## CoGa<sub>2</sub>O<sub>4</sub> (space group Imma, #74)
rVV10 results
remark: in its own antiferromagnetic order
magnetic moment per atom: 0.00 μB/atom

## V<sub>5</sub>Ge<sub>3</sub> (space group I4/mcm, #140)
B3LYP results
remark: in its own antiferromagnetic order
magnetic moment per atom: 0.00 μB/atom

## spinel MgCr<sub>2</sub>O<sub>4</sub>
vdW-DF2 results
remark: in its own antiferromagnetic order
magnetic moment per atom: 0.00 μB/atom

## YFe<sub>3</sub> (space group R-3m, #166)
HSE06+D3 results
magnetic moment per atom: 1.80 μB/atom
lab value: saturation moment per atom = 1.25 μB

## GdFeO3-type YTiO<sub>3</sub>
DFT-LDA results
remark: in its own antiferromagnetic order
magnetic moment per atom: 0.00 μB/atom
lab value: saturation moment per atom = 0.168 μB (orthorhombic GdFeO3-type perovskite, single crystal, 5 K, SQUID magnetometry)

## Fe4O5 (space group Cmcm)
RPBE results
remark: in its own antiferromagnetic order
magnetic moment per atom: 0.00 μB/atom

## rutile MnF<sub>2</sub>
vdW-DF2 results
remark: in its own antiferromagnetic order
magnetic moment per atom: 0.00 μB/atom

## pyrite-type MnTe2 (space group Pa-3)
GGA-PBEsol results
remark: in its own antiferromagnetic order
magnetic moment per atom: 0.00 μB/atom

## BaMnF4 (space group Cmc21)
vdW-DF-cx results
remark: in its own antiferromagnetic order
magnetic moment per atom: 0.00 μB/atom

## NaYbP<sub>2</sub>S<sub>6</sub> (space group P-1, #2)
vdW-DF2 results
magnetic moment per atom: 0.10 μB/atom

## cubic V<sub>3</sub>Si
RPBE results
magnetic moment per atom: 0.00 μB/atom

## δ-TiH<sub>2</sub> (space group Fm-3m, #225)
LAK results
magnetic moment per atom: 0.08 μB/atom

## C15 ZrMo<sub>2</sub> (space group Fd-3m, #227)
r²SCANh results
magnetic moment per atom: 0.04 μB/atom

## CeWO<sub>4</sub>Cl (space group Pc, #7)
HSE results
remark: in its own antiferromagnetic order
magnetic moment per atom: 0.00 μB/atom

## L21 Ni<sub>2</sub>HfAl
GGA-PBE results
magnetic moment per atom: 0.00 μB/atom

## BaNd<sub>2</sub>CuO<sub>5</sub> (space group P4/mbm, #127)
PBE+D3 results
remark: in its own antiferromagnetic order; 4f moments left out
magnetic moment per atom: 0.00 μB/atom

## GdRh (space group Pm-3m, #221)
rev-vdW-DF2 results
magnetic moment per atom: 3.50 μB/atom
lab value: GdRh (phase not stated): saturation moment per atom = 3.3 μB (4.2 K)

## Ce3Al (space group P63/mmc)
BEEF-vdW results
magnetic moment per atom: 0.87 μB/atom

## Heusler Ni<sub>2</sub>MnSn
PBE0 results
magnetic moment per atom: 1.15 μB/atom
lab value: net moment = 1.01 μB/atom

## 1T-CrTe<sub>2</sub> (space group P-3m1, #164)
r²SCAN results
magnetic moment per atom: 0.85 μB/atom
lab value: saturation moment per atom = 0.7 μB (magnetisation)

## cubic EuF<sub>2</sub>
LAK results
magnetic moment per atom: 2.33 μB/atom

## TmFeO3 (space group Pnma)
PBE+U results
remark: in its own antiferromagnetic order; 4f moments left out
magnetic moment per atom: 0.00 μB/atom

## W5Si3-type V<sub>5</sub>Si<sub>3</sub>
r²SCAN+D3 results
magnetic moment per atom: 0.00 μB/atom

## Co<sub>3</sub>S<sub>4</sub> (space group Fd-3m, #227)
GGA-PBEsol results
magnetic moment per atom: 0.00 μB/atom

## orthorhombic GdMnO<sub>3</sub>
rVV10 results
remark: in its own antiferromagnetic order
magnetic moment per atom: 0.00 μB/atom

## TaCl<sub>3</sub> (space group C2/m, #12)
GGA-PBE results
magnetic moment per atom: 0.00 μB/atom

## FeAl (space group Pm-3m, #221)
RPBE results
remark: in its own antiferromagnetic order
magnetic moment per atom: 0.00 μB/atom

## GdRu<sub>2</sub> (space group P6<sub>3</sub>/mmc, #194)
B3LYP results
magnetic moment per atom: 1.99 μB/atom
lab value: saturation moment per atom = 2.1 μB (MgZn2 type, 0 K)

## hcp Tm (space group P63/mmc)
DFT-LDA results
remark: 4f moments left out
magnetic moment per atom: 0.00 μB/atom
lab value: saturation moment per atom = 7.1 μB (hcp)

## La4Cu6MnS10 (space group P-1)
LAK results
magnetic moment per atom: 0.24 μB/atom

## Eu<sub>2</sub>ZnGe<sub>2</sub>OS<sub>6</sub> (space group P-42<sub>1</sub>m, #113)
revPBE+D3 results
remark: in its own antiferromagnetic order
magnetic moment per atom: 0.00 μB/atom

## Cr5Si3 (space group I4/mcm)
r²SCAN-L results
remark: in its own antiferromagnetic order
magnetic moment per atom: 0.00 μB/atom